Formula & Symmetry & Case & Functional & Result & experimental value \\
\hline
ScTaO2 & Pnnm & +1% biaxial strain in the (100) plane & PBEsol & mean atomic volume 10.8 Å³ per atom & - \\
MgCd2Zn3O6 & C222 & +1% biaxial strain in the (010) plane & rSCAN & calculated band gap 0.95 eV & - \\
GeBi2Te4 & - & sheet, +0.8% uniaxial strain in its plane, at right angles to a shortest lattice vector & PBE & calculated smallest direct gap 1.118 eV & - \\
SnPbSi6 & P-42m & - & SevenNet-l3i5 (machine-learned potential) & elastic modulus C44 28.60 GPa; Poisson's ratio from the Hill-averaged bulk and shear moduli 0.296; longitudinal wave speed c_L in a polycrystal 4.724 km s⁻¹; isotropic aggregate V_S 2.541 km s⁻¹; Debye characteristic temperature from elastic data 288.6 K & - \\
AlSb & F-43m & - & RPBE+D3 & bulk modulus 53 GPa & bulk modulus = 58.2 GPa (zincblende) \\
LaCuOSe & P4/nmm & - & HSEsol & calculated band gap 2.67 eV & band gap = 2.8 eV (powder, diffuse reflectance absorption edge) \\
SnC3Si & R3m & at 12 GPa & LDA & mean atomic volume 10.9 Å³ per atom & - \\
ordered Mg0.5Cd0.5 & P3m1 & +1.5% biaxial strain in the (0001) plane & PBE & lattice parameter a 3.273 Å; lattice constant c 14.69 Å; D_calc 4.997 g cm⁻³; average nearest-neighbor distance ⟨d_NN⟩ 3.068 Å; minimum first-shell distance around Mg 3.063 Å; longest center-to-vertex distance in the Mg coordination polyhedron 3.273 Å & - \\